First-principles data

[HISS] melilite-type Sr2MnGe2OS6, spins ferromagnetic: calculated bandgap = 3.71 eV; vs experiment: Sr2MnGe2OS6 (tetragonal, P-421m): band gap 3.2 eV
[rev-vdW-DF2] CrSeSO8 [Cm]: average volume per atom = 13.3 A^3/atom
[DFT-PBEsol] V8Ta [I4/mmm]: electronic DOS in a window of about ±0.2 eV centered on the Fermi energy = 1.629 states/eV per atom
[DFT-HSE06] GaSeF [P63mc]: enthalpy of formation = -1.25 eV per atom
[DFT-r2SCAN] Nb2MoRu4Ag [P4/mmm], -3% biaxial strain in the (001) plane (remark: doubtful): unit cell dimension c = 6.781 Å
[DFT-PBEsol] ordered Cd0.5Zn0.5O [P3m1], -1% uniaxial strain along [1-100]: strain energy = 0.350 meV/atom, uniaxial stress σ (positive in tension) = -0.716 GPa
[DFT-PBEsol] MnPd2Co [I4/mmm] (remark: without LO-TO splitting): maximum zone-center phonon frequency (no LO-TO splitting) = 247 cm⁻¹
[rev-vdW-DF2] As2S2Se [R-3m], +0.75% biaxial strain in the (0001) plane (remark: doubtful): hole eff. mass (directional harmonic avg.) = 0.358 m_0
[DFT-HSE06] 6H-ZnS [P63mc], +3% uniaxial strain along [11-20]: mean lateral strain ε_lat = -0.866 %
[M08-HX] SbAs3S4Te2 [Cm]: calculated minimum direct band gap = 3.232 eV
[optB88-vdW] Pt2Al [P63/mmc] (remark: doubtful: it includes the strain energy of another functional's geometry): enthalpy of formation = -0.80 eV per atom; vs experiment: Pt2Al (Pmma): formation enthalpy -264 kJ/mol (quoted from the de Boer 1988 and Pretorius 1991 compilations)
[DFT-HSE06] InAlPSb [P3m1], on the lattice of InGaPSb: calculated bandgap = 0.78 eV
[PBEsol+D3(BJ)] BaCdPF [P4/nmm] (remark: doubtful: it includes the strain energy of another functional's geometry): enthalpy of formation = -2.00 eV per atom
[DFT (LDA)] SnC [P63/mmc] (remark: doubtful: it includes the strain energy of another functional's geometry): enthalpy of formation = 1.33 eV per atom
[PET-MAD-S 1.6 (machine-learned potential)] ordered ZnS0.25Se0.75 [Pmc21]: enthalpy of formation = -0.90 eV per atom
[DFT-HSE06] Ti2Ir2CoCuAl2 [P-4m2], spins parallel: magnetization M = 0.18 Bohr magnetons per atom
[BEEF-vdW] Sr2Mn4Si3Ge [Amm2], at 4 GPa: magnetization M = 0.76 Bohr magnetons per atom
[DFT-r2SCAN] TcPt3O6 [Cmmm]: density ρ = 11.43 g/cm3, average nearest-neighbor distance = 2.018 Å, a = 6.744 Å, b lattice parameter = 9.798 Å, unit cell dimension c = 3.426 Å, mean bond length between the Tc site and its 8 nearest neighbours = 2.184 Å
[AM05] In3S4 [Fd-3m], +1% biaxial strain in the (001) plane: electronic DOS in a window of about ±0.4 eV centered on the Fermi energy = 0.336 states/eV per atom
[vdW-DF3-opt2] Ti3TaAl2C2 [P3m1]: electronic DOS in a window of about ±0.2 eV centered on the Fermi energy = 0.372 states/eV per atom
[BEEF-vdW] TiS2 [R-3m]: average volume per atom = 22.1 A^3/atom; vs experiment: TiS2 (C2/m): volume 39.12 Å³/atom (diffraction)
[r2SCAN-L] Cr3Pt4 [I4/mmm], on the lattice of Cr3Rh4: electronic DOS in a window of about ±0.2 eV centered on the Fermi energy = 1.177 states/eV per atom
[DFT-r2SCAN] ZrRuSi [Ima2]: enthalpy of formation = -1.00 eV per atom
[DFT-PBEsol] Hf4WC2N3 [I4mm]: average volume per atom = 11.3 A^3/atom
[GLLB-SC] Cs2TaOBr5 [I4mm], at 4.5 GPa: calculated bandgap = 3.11 eV
[DFT-HSE06] Pd5Al [P4/mmm]: calculated bandgap = 0.00 eV
[r2SCAN+rVV10] C22H24Te4 [P-1] (remark: doubtful): hole eff. mass (directional harmonic avg.) = 3.850 m_0
[optB86b-vdW+SOC] CrAu3 [Pm-3m], -2% biaxial strain in the (001) plane: magnetization M = 1.11 Bohr magnetons per atom
[DFT (LDA)] ZrNbSe2Te2 [P3m1]: electronic DOS in a window of about ±0.2 eV centered on the Fermi energy = 0.597 states/eV per atom
[DFT (LDA)] YFeB [P4/nmm] (remark: doubtful): B_0 = 69 GPa
[optPBE-vdW] PtAg15 [P-6m2]: average volume per atom = 17.9 A^3/atom
[WC] RbNaMnH6 [F-43m], on the lattice of KNaMnH6: effective mass of electrons = 2.10 m_0